DFT results

Q: What does DFT-PBE give for YNbO4 in Cmmm?
A: The average volume per atom is 13.5 Å3/atom.
In the lab, YNbO4 (C2/c) shows a volume of 12.36 Å³/atom (diffraction).